DFT results

Crystal & Space group & Case & Theory & Result & experimental value \\
\hline
triclinic silver dimolybdate & - & +1% (100) biaxial strain & DFT-HSE06 & lattice parameter along the a axis 6.004 Å; lattice parameter b 7.809 Å; lattice parameter c 7.774 Å; mass per unit volume 5.389 g cm⁻³; mean nearest-neighbour (NN) spacing 1.862 Å; smallest first-neighbour distance of oxygen 1.694 Å & Ag2Mo2O7 (P-1): a = 6.095, b = 7.501, c = 7.681 Å (single crystal, single-crystal XRD, on the paper's own axes) \\
Lu$_{3}$ZrRu$_{4}$ & C2/m, No. 12 & - & DFT-PBEsol & enthalpy of formation -0.5 eV/atom & - \\
Mn$_{2}$Pb$_{3}$Se$_{3}$Te$_{2}$ & R-3m, No. 166 & - & DFT-r2SCAN & cell volume per atom 28 Å³ per atom & - \\
CrV$_{2}$ZnN & P4/mmm, No. 123 & - & DFT-PBEsol & mass per unit volume 6.814 g cm⁻³; mean nearest-neighbour (NN) spacing 2.068 Å; lattice parameter along the a axis 3.899 Å; lattice parameter c 3.739 Å; ⟨d⟩ from the V site to its 2 NNs 1.950 Å & - \\
Ru$_{5}$CoAl$_{4}$ & P4/mmm, No. 123 & - & BEEF-vdW & average DOS within approximately ±0.2 eV of the Fermi level 0.983 states/eV per atom; spin polarization P close to the Fermi level 0.98 %; largest single-site spin moment (m$_{max}$) 1.839 μ_B & - \\
Mo$_{3}$Pd$_{5}$ & Pmm2, No. 25 & - & DFT-HSE06 & calculated band gap 0.0 eV & - \\
Hf4Mo & R-3m & - & SG4 & cell volume per atom 20 Å³ per atom & - \\
Ni3Au3Ga2 & Pmmm & - & DFT-PBEsol & bulk modulus K 179 GPa & - \\